{"formula": "ordered In0.5Al0.5N", "sg": "P3m1, trigonal", "case": "(11-20) surface plane, 9.9 Å film", "xc": "HSE06@PBE", "ionization energy [eV]": 6.06}
{"formula": "YVRu2", "sg": "P4/mmm", "case": "(110) surface, 8.7 Å film", "xc": "DFT (PBEsol)", "density of states within about 0.2 eV of the Fermi energy [states/eV per atom]": 0.927}
{"formula": "Ge3N8Si2Sn", "sg": "Pm, monoclinic", "case": "Al at the Ge position (site 1 of 3), 16.7% Al", "xc": "LAK", "remark": "doubtful: the moment doesn't fit the electron count, so bands are partly filled on this k-mesh", "total spin moment per cell [μB]": 0.800, "maximum atom-resolved spin moment [μB]": 0.247}
{"formula": "ordered Ga0.5Al0.5As", "sg": "P1, triclinic", "case": "neutral Al vacancy (site 3 of 3), 24-atom cell", "xc": "DFT (PBE)", "mean radial displacement of the defect's first coordination shell (positive outward) [Å]": -0.083, "maximum atomic displacement in the host lattice [Å]": 0.143}
{"formula": "ordered W0.75Mo0.25Si2", "sg": "P2/m, monoclinic", "case": "neutral W vacancy (site 2 of 2), 24-atom cell", "xc": "DFT-LDA", "density of states within about 0.4 eV of the Fermi energy [states/eV per atom]": 0.117}
{"formula": "ScInAlGaO6", "sg": "R3", "xc": "DFT (PBEsol)", "calculated Eg [eV]": 3.06}
{"formula": "In10AlGaTe12", "case": "sheet", "xc": "DFT (PBEsol)", "remark": "doubtful", "conduction band minimum below the vacuum level [eV]": 3.86}
{"formula": "TiSnS4", "sg": "P2/m", "case": "sheet, 4 layers", "xc": "PBE+D3(BJ)", "remark": "doubtful", "density of states within about 0.2 eV of the Fermi energy [states/eV per atom]": 0.161}
{"formula": "Mo3Ru", "sg": "Fm-3m", "xc": "DFT (PBE)", "remark": "doubtful: the cell and its end members may not have kept one structure", "ΔH_mix from the Im-3m end members Mo and Ru [meV atom⁻¹]": 13.75}
{"formula": "ZrGeSi4N8", "sg": "Pm", "xc": "PET-MAD-S 1.6+D3(BJ) (machine-learned potential)", "Γ-point frequency of the computational cell's topmost phonon branch [cm-1]": 1108}
{"formula": "AlCu3In2O6", "sg": "C2/m, monoclinic", "case": "(010) surface plane, 14.2 Å film", "xc": "r2SCAN meta-GGA", "conduction band minimum below the vacuum level [eV]": 3.55}
{"formula": "AlAs4Ga6InP4", "sg": "P1, triclinic", "xc": "HSE03", "remark": "doubtful: it includes the strain energy of another functional's geometry", "mixing energy relative to InGa3P2As2 and AlGa3P2As2 in the Cm structure [meV atom⁻¹]": 1.240}
{"formula": "tetragonal N3Nb4", "case": "(100) surface plane, 6.5 Å film", "xc": "PET-OMat-S (machine-learned potential)", "γ_surf [J/m²]": 1.34}
{"formula": "Al2CuRu", "sg": "P4/mmm, tetragonal", "case": "(110) surface plane, 6.5 Å film", "xc": "DFT-LDA", "density of states within about 0.2 eV of the Fermi energy [states/eV per atom]": 0.433}
{"formula": "ordered Si0.625Ge0.375", "sg": "P-43m, cubic", "xc": "DFT-LDA", "Voigt–Reuss–Hill shear modulus [GPa]": 62.83, "aggregate Young's modulus Y (VRH) [GPa]": 152.4, "elastic stiffness c11 [GPa]": 151.9, "elastic stiffness c12 [GPa]": 56.92, "elastic stiffness c44 [GPa]": 75.78, "Poisson's ratio (Hill)": 0.213}
{"formula": "Al3As3Bi2Ga3Sb", "sg": "Cm, monoclinic", "case": "(010) surface plane, 19.2 Å film", "xc": "LAK", "calculated minimum vertical band gap [eV]": 0.746}
{"formula": "BeO2Zn", "sg": "P3m1, trigonal", "case": "(11-20) surface plane, 8.9 Å film", "xc": "DFT (PBE)", "conduction band minimum below the vacuum level [eV]": 3.54}
{"formula": "indium monoiodide", "sg": "Cmcm, orthorhombic", "case": "(010) surface plane, 18.7 Å film", "xc": "PBE0@PBE", "calculated Eg [eV]": 2.24}
{"formula": "PbTe3Ti", "sg": "R3m, rhombohedral", "case": "two-dimensional (2D) nanosheet, 1 layer", "xc": "PET-OMat-S (machine-learned potential)", "remark": "doubtful: it includes the strain energy of another functional's geometry", "formation energy from the elements [eV/atom]": -0.47}
{"formula": "θ-Al2O3", "sg": "C2/m", "xc": "PET-OMAD-S (machine-learned potential)", "volume per atom [Å³/atom]": 9.4, "measured": "volume = 9.37 Å³/atom (diffraction)"}
{"formula": "NbMoSe4", "sg": "Cm", "case": "sheet, 1 layer", "xc": "DFT-LDA", "density of states within about 0.2 eV of the Fermi energy [states/eV per atom]": 0.707}
{"formula": "ordered Sc0.6In0.4N", "sg": "Immm, orthorhombic", "case": "(010) surface plane, 6.8 Å film", "xc": "r2SCAN meta-GGA", "mean distance to the closest neighbouring atom [Å]": 2.241, "film thickness (nucleus to nucleus) [Å]": 4.637, "minimum distance between any two atoms [Å]": 2.195}
{"formula": "B2 PdAl", "sg": "Pm-3m", "case": "(110) surface, 6.5 Å film", "xc": "DFT (PBE)", "vacuum work function [eV]": 4.68}
{"formula": "Co2Cu", "sg": "P-3m1, trigonal", "xc": "MEAM (force field)", "elastic stiffness c44 [GPa]": 58.88, "Poisson's ratio (Hill)": 0.338, "longitudinal acoustic velocity (polycrystalline average) [km/s]": 5.705, "vt (polycrystal) [km/s]": 2.823, "Debye temperature derived from elastic moduli [K]": 419.3}